Computed values

We ran HSE06 hybrid DFT on Zn$_{4}$Se$_{3}$S in #160 and found that its calculated band gap is 2.5 eV.

We ran r2SCAN meta-GGA on orthorhombic CoTe$_{2}$ and found that its density is 7.77 g/cm³, its energy above competing phases is -34 meV/atom, its cohesive energy is 3.26 eV/atom and its states at Fermi level is 0.25 per eV per atom. When CoTe2 (Pnnm) is measured, the density is 8 g/cm³ (marcasite, from X-ray cell) and the cohesive energy is 3.1 eV per atom (marcasite, atomization enthalpy at 298 K, emf cell).

When SrCu$_{3}$Mn$_{4}$O$_{12}$ in #204 is calculated with PBEsol+DMFT at 600 K, paramagnetic, the largest instantaneous local moment along one axis by DMFT is 3.14 μB, the paramagnet's largest lasting local moment along one axis by DMFT is 2.95 μB and the gap of the paramagnet by DMFT is 1.51 eV.

We ran r2SCAN meta-GGA on HfVMo(121) in #74 and found that its work function is 3.9 eV.

We ran r2SCAN meta-GGA on W$_{3}$Mo in #225 and found that its net magnetic moment is 0.0 μB per atom.

When GeP$_{2}$S$_{6}$ in #146 is calculated with HSE06 hybrid DFT, the calculated band gap is 1.8 eV.

We ran the RPA on formation and cohesion (on r2SCAN's orbitals) on Sc$_{3}$CO$_{2}$ in #12 and found that its formation energy by the RPA is -2.52 eV per atom and its cohesive energy by the RPA is 6.49 eV per atom.

We ran r2SCAN meta-GGA on Mg$_{2}$Rh$_{5}$GeB$_{2}$(100) in #127 and found that its surface energy is 2.0 J/m².

We ran r2SCAN+rVV10 on In$_{2}$GeBi$_{2}$ in #2 and found that its volume is 28 Å³ per atom.

When Y2ZrN3 in P-3m1 is calculated with r2SCAN meta-GGA, the density is 6.33 g/cm³, the energy above competing phases is 6 meV/atom, the cohesive energy is 6.69 eV/atom and the states at Fermi level is 0.18 per eV per atom.

When SiP in #194 is calculated with HSE06 hybrid DFT, the calculated band gap is 1.2 eV. When SiP (Cmc21) is measured, the band gap is 1.71 eV.

We ran r2SCANh on CaCrF$_{5}$ in #15 and found that its largest atomic moment is 2.38 μB, its magnetisation is 0.00 T and its lead of parallel spins over the best other order is -3 meV per magnetic atom.